formula & space group & system & functional & remark & result & lab value \\
\hline
BaMgAl₂Si(100) surface & Imm2 & 9.0 Å thick film & HSE06 hybrid DFT & - & WF 3.02 eV & - \\
Cu₂HgSiS₄(100) surface & I4̄2m & 8.1 Å thick film & HSE06 hybrid DFT & - & WF 6.29 eV & - \\
UCuPO(100) surface & P4/nmm & 5.6 Å thick film & DFT (PBEsol) & - & WF 3.82 eV & - \\
GaAlNP & Pmn2₁ & neutral native N interstitial, calculated in a cell of 32 atoms & sX-LDA & - & calculated largest eigenvalue gap in the neighborhood of the Fermi level 0.262 eV; calculated energy gap between occupied and unoccupied states 0.262 eV & - \\
MgPb₃S₂Se₂(101̄0) surface & R3̄m & 5.9 Å thick film & r²SCAN+rVV10 & - & electron affinity (EA) 3.89 eV & - \\
InNbO4 & P2/c & Cu substituting for In, 25% Cu & TASK & - & total spin moment ms of the cell 2 μB; highest spin magnetic moment among all atomic sites 0.995 μB & - \\
ScSeS(100) surface & P1̄ & 11.2 Å thick film & SevenNet-l3i5 (machine-learned potential) & - & surface energy γ 0.57 J/m² & - \\
Fe₃IrSi₄ & R3 & Al-for-Si substitution (next to 6 Fe, 1 Ir and 6 Si), 1 out of 16 & DFT (PBEsol) & - & DOS near EF (about ±0.4 eV) 0.767 states/eV per atom; degree of spin polarisation around EF 4.17 %; total spin moment ms of the cell 3.586 μB; highest spin magnetic moment among all atomic sites 0.406 μB & - \\
InGa5TeSe5 & - & neutral Ga vacancy (site 4 of 5) in a sheet, 36-atom cell & r2SCAN meta-GGA & - & distance between the outermost atomic planes 5.155 Å; average outward displacement of the defect's nearest neighbors 0.160 Å; largest host-atom relaxation distance 0.780 Å & - \\
CsMnBiCl₆ & P312 & - & r2SCAN meta-GGA & - & volume per atom 35.2 Å³ per atom & - \\
Sc₄AuGa₃ & P4/mmm & - & SevenNet-l3i5 (machine-learned potential) & - & lowest ω_opt(Γ) (< 0 if imaginary) 47.84 cm-1 & - \\
RuCu₃Al₄ & P4/mmm & neutral Cu-on-Ru antisite defect, 32-atom host supercell, chemical potentials taken from the elemental phases & PET-OMAD-S (machine-learned potential) & - & ΔEf 1.02 eV & - \\
Sc₂GaAl₂N₅ & R3̄m & Ge-for-Ga substitution, 1 out of 4 & r²SCAN+D3(BJ) & - & energy of substitution 1.83 eV & - \\
beta-GaN & - & Mn-for-Ga substitution, 1 out of 16 & DFT-LDA & doubtful: it includes the strain energy of another functional's geometry & energy of substitution 2.43 eV & - \\
Pd₁₄AuBi & P4/mmm & neutral interstitial H, 32-atom host supercell, chemical potentials taken from the elemental phases & r²SCAN+SOC & - & ΔEf -0.14 eV & - \\
M'-YTaO₄ & P2/c & Au-for-Ta substitution, 1 out of 4 & HSE06 hybrid DFT & - & calculated largest eigenvalue gap in the neighborhood of the Fermi level 3.404 eV; calculated energy gap between occupied and unoccupied states 3.404 eV & YTaO4 (P2/c): optical gap 5.1 eV (at an unstated temperature, from absorption and luminescence, on a powder) \\
MgSc₅Cu₆ & Immm & - & HSE06 hybrid DFT & - & volume per atom 17.2 Å³ per atom & - \\
zinc-blende ZnS & - & Re-for-Zn substitution, doped with 12.5% rhenium & HSE06 hybrid DFT & - & calculated largest eigenvalue gap in the neighborhood of the Fermi level 1.221 eV; calculated energy gap between occupied and unoccupied states 0.000 eV; total spin moment ms of the cell 1 μB; highest spin magnetic moment among all atomic sites 0.669 μB & undoped ZnS (zincblende, F-43m): band gap 3.54 eV (300 K, direct) \\
Ti₆NO & R3̄ & F-for-O substitution, 1 out of 4 & HSE06 hybrid DFT & - & energy of substitution 2.24 eV & - \\
IrRh₂Co₄ & C2/m & Ni-for-Rh substitution, 1 out of 10 & HSE06 hybrid DFT & - & DOS near EF (about ±0.4 eV) 0.406 states/eV per atom; degree of spin polarisation around EF -40.63 %; total spin moment ms of the cell 53.26 μB; highest spin magnetic moment among all atomic sites 2.305 μB & - \\
TaNb₂O₆ & P4₂/mnm & - & r2SCAN meta-GGA & - & volume per atom 11.9 Å³ per atom & - \\
LiH₂OCl & Pmma & P-for-O substitution, 1 out of 8 & r2SCAN meta-GGA & - & total spin moment ms of the cell 1 μB & - \\
SnSi₇Ge₈ & Pmm2 & Al-for-Si substitution (site 4 of 5), 1 out of 14 & GFN1-xTB (tight binding) & - & calculated energy gap between occupied and unoccupied states 0.000 eV & - \\
PrAsO4 & I41/a & (001) surface, 5.7 Å film & DFT (PBEsol) & - & average nearest-neighbor distance 1.816 Å; distance between the top and bottom atomic planes of the slab 4.625 Å & - \\